At the PBEsol level, Co2HfSi2 (No. 139) (sheared by +3.6% between the [100] and [001] axes) (remark: without LO-TO splitting) shows a top optical phonon of 532 cm⁻¹.
At the PBEsol level, MgIn2GeN4 (No. 6) (remark: without LO-TO splitting) shows a top optical phonon of 710 cm⁻¹.
According to optB88-vdW, Cd3Ag3Al2 (No. 189) (remark: doubtful: it includes the strain energy of another functional's geometry) has an energy of formation of 0.06 eV per atom.
At the HSE06 level, TiV2CN2 (No. 164) (lattice parameters set to TiNb2CN2 values) shows a density of states within about 0.2 eV of the Fermi level of 0.463 states/eV per atom.
According to PBEsol, AlGa4N3O3 (No. 25) has a bulk modulus of 115 GPa.
At the PET-MAD-S 1.6 (machine-learned potential) level, RaBaSe2 (No. 166) shows an elastic constant C44 of 30.16 GPa, a Poisson's ratio (Hill average) of 0.232, a longitudinal speed of sound in a polycrystal of 3.406 km/s, a transverse speed of sound in a polycrystal of 2.013 km/s and an elastic Debye temperature of 197.1 K.
According to r2SCAN+D3(BJ), NaAlSi (No. 194) has an energy of formation of -0.04 eV per atom.
At the PBEsol level, CaIn2SiGe (No. 12) shows a density of 5.122 g/cm³, a mean distance to the nearest neighbour of 2.743 Å, a lattice constant a of 16.20 Å, a lattice constant b of 4.414 Å, a lattice constant c of 7.608 Å and a β of the conventional cell of 118.0 °.
According to r2SCAN, Li2LaBiSe2S2 (No. 10) has a hole mass (harmonic mean over directions) of 0.379 m_e and a highest zone-centre vibration of the computed cell of 268.7 cm⁻¹.
At the r2SCAN level, Y2ScInN4 (Pmm2) (-1.2% uniaxial strain along [001]) shows an energy relative to the unstrained cell of 1.984 meV/atom and a uniaxial stress, positive in tension of -3.840 GPa.
According to TM, TaTi2SiC4 (P3m1) has a volume of 12.6 Å³ per atom.
At the HSE06 level, NbV2C2 (No. 166) (remark: without LO-TO splitting) shows a top optical phonon of 658 cm⁻¹.
According to PET-OMat-S (machine-learned potential), rocksalt CdO ((001) plane strained biaxially by +2.4%, remaining dimensions unchanged) has an energy relative to the unstrained cell of 12.14 meV/atom and a mean in-plane stress, positive in tension of 5.575 GPa.
According to PBE0, Sr2SeH2 (No. 139) has a computed smallest direct gap of 3.959 eV.
According to PBEsol, BaCaW2O8 (No. 82) has a mean electronic relative permittivity of 3.719, a long-wavelength refractive index (mean over directions) of 1.929 and a birefringence (extraordinary less ordinary index) of 0.007.
At the r2SCAN level, Ta10MoW (C2/m) (-0.75% biaxial strain in the (001) plane) shows a lattice constant a of 5.667 Å, a lattice constant b of 9.155 Å, a lattice constant c of 8.559 Å, a density of 16.54 g/cm³, a mean distance to the nearest neighbour of 2.799 Å and a shortest distance from Mo to its first shell of neighbours of 2.772 Å.
At the r2SCAN level, Ba2Cu3P (Pmm2) shows a computed band gap of 0.00 eV.
According to OFR2, Ti3Cu (No. 139) has a density of states within about 0.2 eV of the Fermi level of 1.449 states/eV per atom and a mean Fermi velocity of 1.811 10⁵ m/s.
At the r2SCAN level, LiAgGa2S4 (No. 121) ((001) in-plane biaxial strain of +1.2%) shows a volume of 20.8 Å³ per atom.
At the r2SCAN level, MnRh2Ga (Fm-3m) (+0.75% uniaxial strain along [001]) shows a volume of 13.7 Å³ per atom.
At the PBEsol level, Au2Ag2SnSb (No. 107) shows a volume of 19.9 Å³ per atom.
At the HSE06 level, AgBTeSe (No. 24) shows an energy of formation of -0.02 eV per atom.
At the HISS level, CdGeAs2 (No. 122) (lattice parameters set to ZnGeAs2 values) shows a computed band gap of 1.66 eV. In experiments on unstrained CdGeAs2 (I-42d), the band gap is 0.57 eV.
According to GLLB-SC, GaAl2PAs2 (No. 156) ((0001) in-plane biaxial strain of -1.2%) has a computed smallest direct gap of 2.453 eV.